Formula	Space group	Functional	Result	lab value
Cs2Ag2ZrTe4 (cesium silver zirconium telluride)	C222	r²SCAN+rVV10	∂Eg/∂p -104 meV/GPa; calculated ∂Eg/∂(ln V) 2.35 eV; calculated slope of the minimum direct gap vs. ln(V/V0) 1.36 eV; hydrostatic bulk modulus 22.5 GPa	-
Bi6CoO8(SO4)2	C2	r²SCAN+U	∂Eg/∂p -33.5 meV/GPa; calculated ∂Eg/∂(ln V) 1.69 eV; calculated slope of the minimum direct gap vs. ln(V/V0) 2.11 eV; logarithmic volume derivative of the magnetic moment -0.01; hydrostatic bulk modulus 50.3 GPa	-
Ba2Ge2Se5	Pnma	r²SCAN+rVV10	∂Eg/∂p -71.0 meV/GPa; calculated ∂Eg/∂(ln V) 2.08 eV; calculated slope of the minimum direct gap vs. ln(V/V0) 2.15 eV; hydrostatic bulk modulus 29.3 GPa	-
FeC6H2O4N2·2H2O	P-1	r²SCAN+rVV10	∂Eg/∂p -62.0 meV/GPa; calculated ∂Eg/∂(ln V) 1.19 eV; calculated slope of the minimum direct gap vs. ln(V/V0) 1.19 eV; logarithmic volume derivative of the magnetic moment -0.03; hydrostatic bulk modulus 19.2 GPa	-
C12H24Br2FeN24O6	P-1	r²SCAN+rVV10	∂Eg/∂p -80.8 meV/GPa; calculated ∂Eg/∂(ln V) 1.55 eV; calculated slope of the minimum direct gap vs. ln(V/V0) 1.55 eV; hydrostatic bulk modulus 19.1 GPa	-
SrBiAlS4 (strontium bismuth aluminum sulfide)	P21/m	r²SCAN+rVV10	∂Eg/∂p -3.3 meV/GPa; calculated ∂Eg/∂(ln V) 0.11 eV; calculated slope of the minimum direct gap vs. ln(V/V0) 1.54 eV; hydrostatic bulk modulus 33.5 GPa	-
MgFeSnO4 (magnesium iron tin oxide)	Imma	r²SCAN+U	∂Eg/∂p 16.2 meV/GPa; calculated ∂Eg/∂(ln V) -2.41 eV; calculated slope of the minimum direct gap vs. ln(V/V0) -2.32 eV; logarithmic volume derivative of the magnetic moment 0.06; hydrostatic bulk modulus 149 GPa	-
ZnBeTe2 (zinc beryllium telluride)	I-42d	r²SCAN+rVV10	∂Eg/∂p -32.6 meV/GPa; calculated ∂Eg/∂(ln V) 1.84 eV; calculated slope of the minimum direct gap vs. ln(V/V0) 2.49 eV; hydrostatic bulk modulus 56.5 GPa	-
GaC4N2H4Cl3	C2/c	r²SCAN+rVV10	∂Eg/∂p -90.8 meV/GPa; calculated ∂Eg/∂(ln V) 1.30 eV; calculated slope of the minimum direct gap vs. ln(V/V0) 1.20 eV; hydrostatic bulk modulus 14.3 GPa	-
indium(I) tetrafluoroborate	Pmn21	r²SCAN	∂Eg/∂p -101 meV/GPa; calculated ∂Eg/∂(ln V) 1.10 eV; calculated slope of the minimum direct gap vs. ln(V/V0) 2.06 eV; hydrostatic bulk modulus 10.9 GPa	-
AsS	P212121	r²SCAN+rVV10	∂Eg/∂p -130 meV/GPa; calculated ∂Eg/∂(ln V) 1.13 eV; calculated slope of the minimum direct gap vs. ln(V/V0) 0.75 eV; hydrostatic bulk modulus 8.7 GPa	AsS (P21/c): bulk modulus = 10.5 GPa (single crystal, hydrostatic single-crystal X-ray diffraction to 5.4 GPa)
Ca2BiNbO6 (calcium bismuth niobium oxide)	Cmc21	r²SCAN	∂Eg/∂p -21.3 meV/GPa; calculated ∂Eg/∂(ln V) 1.20 eV; calculated slope of the minimum direct gap vs. ln(V/V0) 0.91 eV; hydrostatic bulk modulus 56.4 GPa	-
BaCu2O2 (barium copper oxide)	I41/amd	r²SCAN	∂Eg/∂p 12.5 meV/GPa; calculated ∂Eg/∂(ln V) -0.91 eV; calculated slope of the minimum direct gap vs. ln(V/V0) -0.91 eV; hydrostatic bulk modulus 72.7 GPa	-
ZnInGaSe3S	P1	r²SCAN+rVV10	∂Eg/∂p 51.5 meV/GPa; calculated ∂Eg/∂(ln V) -2.20 eV; calculated slope of the minimum direct gap vs. ln(V/V0) -2.20 eV; hydrostatic bulk modulus 42.7 GPa	-
La2TeO5	P21/c	r²SCAN	∂Eg/∂p -10.9 meV/GPa; calculated ∂Eg/∂(ln V) 1.06 eV; calculated slope of the minimum direct gap vs. ln(V/V0) 0.93 eV; hydrostatic bulk modulus 97.0 GPa	-
NaGdCoWO6	P21	r²SCAN+U	∂Eg/∂p -20.1 meV/GPa; calculated ∂Eg/∂(ln V) 2.88 eV; calculated slope of the minimum direct gap vs. ln(V/V0) 2.57 eV; logarithmic volume derivative of the magnetic moment 0.02; hydrostatic bulk modulus 143 GPa	-